{"compound": "Al16 Pd7 Ti6", "space_group": "Fm-3m", "method": "a learned potential, on a structure that the potential relaxed and DFT didn't", "MLIP-relaxed volume (no DFT relaxation) [Å^3/atom]": 15.45, "energy of formation ΔEf from a machine-learned interatomic potential at the geometry optimized with that potential rather than DFT [eV atom⁻¹]": -0.585, "energy relative to competing phases from a machine-learning potential, on a geometry optimized with the potential but not with DFT [meV atom⁻¹]": 96}
{"compound": "magnesium metasilicate", "space_group": "R-3", "method": "a learned potential, on a structure that the potential relaxed and DFT didn't", "MLIP-relaxed volume (no DFT relaxation) [Å^3/atom]": 8.64, "energy of formation ΔEf from a machine-learned interatomic potential at the geometry optimized with that potential rather than DFT [eV atom⁻¹]": -3.129, "energy relative to competing phases from a machine-learning potential, on a geometry optimized with the potential but not with DFT [meV atom⁻¹]": 102, "lab value": "volume 8.75 Å³/atom (diffraction), formation enthalpy -1486.6 kJ/mol, or -3.0815 eV/atom (ilmenite, 298.15 K)"}
{"compound": "Cs1 Mo6 N36 Si18 Ta3", "space_group": "P-6m2", "method": "a learned potential, on a structure that the potential relaxed and DFT didn't", "MLIP-relaxed volume (no DFT relaxation) [Å^3/atom]": 13.16, "energy of formation ΔEf from a machine-learned interatomic potential at the geometry optimized with that potential rather than DFT [eV atom⁻¹]": -1.066, "energy relative to competing phases from a machine-learning potential, on a geometry optimized with the potential but not with DFT [meV atom⁻¹]": 10}
{"compound": "Ba2 Br2 O2 Sr1", "space_group": "Pbam", "method": "a learned potential, on a structure that the potential relaxed and DFT didn't", "MLIP-relaxed volume (no DFT relaxation) [Å^3/atom]": 27.19, "energy of formation ΔEf from a machine-learned interatomic potential at the geometry optimized with that potential rather than DFT [eV atom⁻¹]": -2.664, "energy relative to competing phases from a machine-learning potential, on a geometry optimized with the potential but not with DFT [meV atom⁻¹]": 195}
{"compound": "LiIO4", "space_group": "I-4", "method": "a learned potential, on a structure that the potential relaxed and DFT didn't", "MLIP-relaxed volume (no DFT relaxation) [Å^3/atom]": 18.21, "energy of formation ΔEf from a machine-learned interatomic potential at the geometry optimized with that potential rather than DFT [eV atom⁻¹]": -0.712, "energy relative to competing phases from a machine-learning potential, on a geometry optimized with the potential but not with DFT [meV atom⁻¹]": 184, "lab value": "LiIO4 (P21/c): volume 14.40 Å³/atom (diffraction)"}
{"compound": "ScTe3", "space_group": "P31m", "method": "a learned potential, on a structure that the potential relaxed and DFT didn't", "MLIP-relaxed volume (no DFT relaxation) [Å^3/atom]": 30.00, "energy of formation ΔEf from a machine-learned interatomic potential at the geometry optimized with that potential rather than DFT [eV atom⁻¹]": -0.761, "energy relative to competing phases from a machine-learning potential, on a geometry optimized with the potential but not with DFT [meV atom⁻¹]": 122}
{"compound": "Br4 Li2 Sr1", "space_group": "C2/m", "method": "a learned potential, on a structure that the potential relaxed and DFT didn't", "MLIP-relaxed volume (no DFT relaxation) [Å^3/atom]": 29.68, "energy of formation ΔEf from a machine-learned interatomic potential at the geometry optimized with that potential rather than DFT [eV atom⁻¹]": -2.039, "energy relative to competing phases from a machine-learning potential, on a geometry optimized with the potential but not with DFT [meV atom⁻¹]": 42}
{"compound": "Ti2MoN3", "space_group": "I4/mmm", "method": "a learned potential, on a structure that the potential relaxed and DFT didn't", "MLIP-relaxed volume (no DFT relaxation) [Å^3/atom]": 9.57, "energy of formation ΔEf from a machine-learned interatomic potential at the geometry optimized with that potential rather than DFT [eV atom⁻¹]": -1.244, "energy relative to competing phases from a machine-learning potential, on a geometry optimized with the potential but not with DFT [meV atom⁻¹]": 103}